Calculated properties

Calculations on an isolated sheet of GeBi2Te4 with PBEsol yield a mean nearest-neighbour distance of 2.998 Å, a vertical distance between the top and bottom atoms of 11.11 Å, a lattice parameter a of 4.256 Å and an average nearest-neighbor distance at the 6-coordinate Bi site of 3.126 Å.
With LDA, we obtain for CsRbCl2 (P-3m1, No. 164) a mean atomic volume of 35.0 Å³ per atom.
With MACE-MPA-0 (machine-learned potential), we obtain for Li4SbVO6 (C2, No. 5) a lowest zone-centre optic mode frequency (negative when imaginary) of 127.7 cm-1.
Calculations on GaAlP2 (R3m, No. 160) with PBE yield a density of 3.157 g/cc, a mean nearest-neighbour distance of 2.382 Å, a lattice parameter a of 3.893 Å, a c lattice constant of 19.07 Å and an average nearest-neighbor distance at the 4-coordinate P site of 2.384 Å.
Calculations on ω-titanium with RPBE yield a mean atomic volume of 17.6 Å³ per atom. In the lab, Ti (P63/mmc) shows a volume of 17.66 Å³/atom (diffraction).
Calculations on Ta6NbC7 (R-3m, No. 166) (at 3 GPa) with PBEsol yield a volume strain ε_V of -0.860 %.
Calculations on Cd4AsPCl2 (Pm, No. 6) (Pm order with 46% unlike pairs) with PET-OMat-S+D3(BJ) (machine-learned potential) yield a mean atomic volume of 28.5 Å³ per atom.
With PBE+SOC, we obtain for AgCuI2 (P3m1) a mean atomic volume of 32.0 Å³ per atom.
With LAK, we obtain for RuBC (P6_3mc, No. 186) a calculated band gap of 0.00 eV.
With PET-OMat-S (machine-learned potential), we obtain for CGe2Si7 (R3m, No. 160) a bulk elastic modulus of 87 GPa.
Calculations on KSn2Cl5 (I4/mcm, No. 140) (at 2 GPa) with PET-OMAD-S (machine-learned potential) yield a mean atomic volume of 24.1 Å³ per atom.
Calculations on PtNi5Si3 (Amm2, No. 38) (-2.4% biaxial strain in the (001) plane) with PBEsol (remark: doubtful) yield a lattice parameter a of 2.993 Å, a lattice constant b of 10.48 Å, a c lattice constant of 6.529 Å and a longest Pt–neighbour distance in the first coordination sphere of 2.420 Å.
With PBEsol, we obtain for HfZrSe4 (I-4m2, No. 119) (+0.75% biaxial strain in the (001) plane) a strain energy of 1.792 meV per atom and a half-trace of the in-plane stress tensor (compression negative) of 1.540 GPa.
Calculations on WMo2N3 (C2/m, No. 12) with PET-MAD-S 1.6 (machine-learned potential) yield an enthalpy of formation of -0.45 eV atom⁻¹.
Calculations on InGaS2 (P-6m2, No. 187) with rSCAN yield a harmonic average of the effective mass of holes over crystal directions of 0.416 mₑ.
With MACE-MPA-0 (machine-learned potential), we obtain for V2SiN2S2 (P-6m2, No. 187) (-1.6% biaxial strain in the (0001) plane) a strain energy of 7.338 meV per atom and a half-trace of the in-plane stress tensor (compression negative) of -6.562 GPa.